compound	symmetry	case	method	remark	result	lab value
orthorhombic MgCs2IBr3	#71	-	DFT-PBEsol	-	calculated E_gap 3.32 eV	-
HgZn4SSe4	R3m	-	r2SCAN+rVV10	-	calculated minimum vertical band gap 0.685 eV	-
LiYPtPb	F-43m	-	r2SCAN-L	-	average volume per atom 19.8 Å3/atom	-
Sc2O2Te	P-3m1	-	DFT-r2SCAN	-	K0 118 GPa	-
trigonal ordered Mg0.25Cd0.75S	#156	uniaxially strained by +3% along [0001]	DFT-PBEsol	-	minimum optical phonon frequency ω_min at the Γ point (imaginary modes negative) 35.39 cm-1; mean high-frequency relative permittivity 5.641; mean long-wavelength refractive index 2.375	-
cubic ordered HfGe0.25Sn0.75	#215	-	DFT-HSE06	-	average volume per atom 33.3 Å3/atom	-
orthorhombic BiInO4	#65	-0.75% isotropic strain within the (001) plane	DFT-r2SCAN	doubtful	minimum optical phonon frequency ω_min at the Γ point (imaginary modes negative) 58.20 cm-1	-
ZnIn2GeO6	R3	-	DFT-PBEsol	without LO-TO splitting	highest-frequency Γ mode without LO–TO splitting 636 cm-1	-
tetragonal YCaSe2	#123	-	DFT (LDA)	-	K0 76 GPa	-
monoclinic ordered Zn0.5Cd0.5Ga2O4	#12	-	DFT-r2SCAN	without LO-TO splitting	highest-frequency Γ mode without LO–TO splitting 701 cm-1	-
Mg3WAs3	Cmcm	-	DFT (LDA)	-	average volume per atom 19.1 Å3/atom	-
IrPd3	Pm-3m	-	DFT-r2SCAN	-	density of electronic states g(E) within roughly 0.2 eV on either side of the Fermi level 1.372 states/eV per atom; Fermi-surface average of vF 3.672 10⁵ m/s; free-carrier plasma energy averaged over all directions 7.853 eV; ρ0λ averaged over transport directions 4.671 10⁻¹⁶ Ω m²	-
orthorhombic CuAgLa2	#38	-	PET-OMat-S (machine-learned potential)	without LO-TO splitting	highest-frequency Γ mode without LO–TO splitting 126 cm-1	-
tetragonal Al3PtSr	#107	-	TPSS	-	calculated E_gap 0.00 eV	-
AsOF	Pna21	+3% uniaxial strain along [001]	HSE06+D3(BJ)	-	minimum optical phonon frequency ω_min at the Γ point (imaginary modes negative) 49.47 cm-1	-
hexagonal VScB4	#191	-	PET-MAD-S 1.6 (machine-learned potential)	-	average volume per atom 8.8 Å3/atom	-
cubic Cu3PTe4	#215	-	DFT (LDA)	-	density of electronic states g(E) within roughly 0.2 eV on either side of the Fermi level 0.427 states/eV per atom	-
tetragonal Cu3AuY2	#99	-	DFT-r2SCAN	-	ρλ figure of merit for c-axis transport 24.88 10⁻¹⁶ Ω m²	-
monoclinic LaInRb2S4	#10	-	SCAN	-	calculated minimum vertical band gap 1.644 eV	-
orthorhombic Pt2Ta	#63	-	DFT-PBEsol	-	average volume per atom 15.9 Å3/atom	volume 15.90 Å³/atom (diffraction)
tetragonal In2GaZr	#139	-	DFT (LDA)	-	ΔHf -0.43 eV per atom	-
tetragonal BiAu3S4	#121	-	rev-vdW-DF2	-	ΔHf 0.01 eV per atom	-
monoclinic Sc3Rb3TeSe5	#8	-	DFT-HSE06	-	calculated E_gap 2.17 eV	-
tetragonal CuAuSrSi2	#119	uniaxially strained by -1.6% along [001]	DFT-r2SCAN	-	mean transverse normal strain 0.550 %	-
triclinic PbZrCaO5	#2	-	DFT-r2SCAN	-	static εr 31.0	-
hexagonal Cu2Nb	#191	-	MACE-MPA-0 (machine-learned potential)	-	ΔHf 0.03 eV per atom	-
La4Ni2Zn2BC	I4/mmm	-	optB86b-vdW	-	average volume per atom 21.4 Å3/atom	-
rhombohedral CIN	#160	at p = 1 GPa	HSE06+D3	-	unit cell dimension a 6.635 Å; c 5.814 Å; D_calc 3.437 g/cm3; mean distance to the closest neighbouring atom 1.438 Å; min. C–1NN distance 1.157 Å; longest C–X distance (X = first-shell neighbor) 1.157 Å	CIN (hexagonal, R3m) at ambient pressure: a = 6.87, c = 6.02 Å
Sr3P2	C2/m	-	PBE0	-	calculated E_gap 2.82 eV	-
K2NaLiCu4Se4	C2/m	-	DFT-HSE06	-	average volume per atom 21.4 Å3/atom	-
tetragonal ordered Rb0.5K0.5Au2P	#82	-	DFT-PBEsol	-	orientationally averaged effective hole mass (harmonic average) 0.175 m₀; Voigt–Reuss–Hill shear modulus 5.02 GPa; modulus of elasticity (Hill average) 14.36 GPa; elastic stiffness coefficient c11 39.46 GPa; elastic stiffness coefficient c12 15.74 GPa	-
monoclinic ordered Mg0.5Cd0.5Te0.25S0.75	#8	-	DFT-PBEsol	-	K0 52 GPa	-